Calculated properties

Within GGA-PBE, Ti4NbN5 [#87] (under biaxial strain of -1.5% in the (001) plane) is found to have an energy relative to the unstrained cell of 9.838 meV/atom and a mean in-plane stress, positive in tension of -11.00 GPa.
Within GGA-PBE, niobium iron antimonide [#216] is found to have a shear modulus (Hill average) of 79.54 GPa, a Young's modulus (Hill average) of 205.6 GPa, an elastic constant C11 of 310.0 GPa, an elastic constant C12 of 92.47 GPa and an elastic constant C44 of 64.37 GPa.
In experiments on unstrained Ta3AlC2 (P63/mmc), the volume is 13.32 Å³/atom (293 K, diffraction). Ta3AlC2 MAX phase (under biaxial strain of -2.4% in the (10-10) plane) was studied in GGA-PBE, where its volume equals 12.9 Å³ per atom.
RuPtNi4Si6 [I-42m] was studied in LDA, where its lattice constant a equals 5.298 Å, its lattice constant c equals 11.23 Å, its density equals 7.372 g/cm³ and its mean distance to the nearest neighbour equals 2.306 Å.
Ga4TeSeS2 [#42] (uniaxial strain ε = -1% along [001]) was studied in PET-OMAD-S (machine-learned potential), where its energy relative to the unstrained cell equals 0.111 meV/atom and its uniaxial stress, positive in tension equals -0.209 GPa.
Within r²SCAN, InGa4P5 [#119] is found to have a mean electron effective mass of 0.25 electron masses.
Experiment gives WSi2 (I4/mmm) a highest zone-centre phonon of 450 cm⁻¹ (film, Raman scattering). Within optB88-vdW, tetragonal WSi2 [I4/mmm] (remark: without LO-TO splitting) is found to have a highest zone-center phonon frequency of 425 cm⁻¹.
Within Tersoff (force field), 4H-germanium [#194] is found to have a lowest optical phonon at the zone centre (negative if imaginary) of 75.35 cm⁻¹.